With DFT-HSE06, we obtain for AuAg2 (C2/m) (-0.75% biaxial strain in the (001) plane) a calculated band-gap energy of 0.0 eV.

Calculations on Sn2Cd2SeTe3 (R3m, #160) with r2SCAN+rVV10+SOC yield a calculated band-gap energy of 0.0 eV.

With DFT-r2SCAN, we obtain for AuGaS2 (R-3m, #166) a calculated band-gap energy of 1.0 eV.

Calculations on La4Sc (R-3m) (at 1 GPa) with DFT-r2SCAN yield a calculated band-gap energy of 0.0 eV.

With DFT-PBEsol, we obtain for RbAg3TeSe (P3m1, #156) a calculated band-gap energy of 1.4 eV.

Calculations on Mg2Ga2O5 (R3m, #160) with DFT-HSE06 yield a calculated band-gap energy of 4.1 eV.

With evGW0@r2SCAN, we obtain for Ca2AgO6I (R3, #146) (uniaxial [1-100] strain of +4.5%, laterally clamped) a calculated band-gap energy of 3.7 eV.

Experiment gives unstrained AlN (2H, P63mc) a band gap of 6.2 eV (300 K). With GLLB-SC, we obtain for aluminum nitride (applied [0001]–[1-100] shear of +1.5%) a calculated band-gap energy of 6.5 eV.

Calculations on MoInO4 (Cmmm, #65) with PBEsol+SOC (remark: doubtful: the gap is so narrow that the bands may be crossed or inverted) yield a calculated band-gap energy of 0.0 eV.

With DFT-PBEsol, we obtain for AlB4N5 (I-4m2, #119) (at p = 10 GPa) a calculated band-gap energy of 3.1 eV.

With DFT-HSE06, we obtain for InMoO4F (C2/m, #12) (uniaxial [001] strain of +3%, laterally clamped) a calculated band-gap energy of 5.4 eV.

As measured, HfGe (Pnma) has a band gap of 0 eV (metallic, no gap). Calculations on HfGe (Fm-3m) with DFT-HSE06 yield a calculated band-gap energy of 0.0 eV.

Calculations on Zr3TeSe5 (P31m) with DFT-r2SCAN yield a calculated band-gap energy of 0.5 eV.

Experimentally, AlPt (cubic chiral B20 (FeSi type), P213) has a band gap of 0 eV (metallic, no gap). Calculations on AlPt (P4/mmm, #123) with DFT-PBEsol yield a calculated band-gap energy of 0.0 eV.

In experiments on SrO (NaCl type, Fm-3m), the band gap is 6.0 eV (approximate). With DFT-r2SCAN, we obtain for strontium oxide (P4_2/mnm, #136) a calculated band-gap energy of 2.7 eV.

With r2SCAN+rVV10, we obtain for NaTlS (P4/nmm, #129) (keeping the AgTlS lattice) a calculated band-gap energy of 1.6 eV.

Experimentally, unstrained ZrSiO4 (body-centred tetragonal, I41/amd) has a band gap of 6.5 eV (approximate). Calculations on zircon-type ZrSiO4 (+2% biaxial (110) strain at constant perpendicular cell length) with vdW-DF2 yield a calculated band-gap energy of 4.3 eV.

Calculations on Ta4Nb3Ti (P4/mmm, #123) with vdW-DF3-opt2 yield a calculated band-gap energy of 0.0 eV.

Calculations on cesium tetrabromopalladate(II) (I4/mmm, #139) with DD-PBE0 yield a calculated band-gap energy of 4.8 eV.

With B3LYP, we obtain for copper(I) dicyanamide (Cmcm, #63) ((001) biaxial strain, ε = +2%) a calculated band-gap energy of 4.3 eV.

Calculations on Hf2NbSe6 (R-3, #148) with rVV10 yield a calculated band-gap energy of 0.0 eV.

With DD-r2SCANH, we obtain for HfSnO4 (Cmmm, #65) a calculated band-gap energy of 5.0 eV.

When MgAl2S4 (Pnma) is measured, the band gap is 4.14 eV (single crystal, 300 K, optical energy gap). Calculations on magnesium thioaluminate (R-3m, #166) with M05 yield a calculated band-gap energy of 4.3 eV.

With sX-LDA, we obtain for Sr6Ag3AlSn2 (C2) a calculated band-gap energy of 0.0 eV.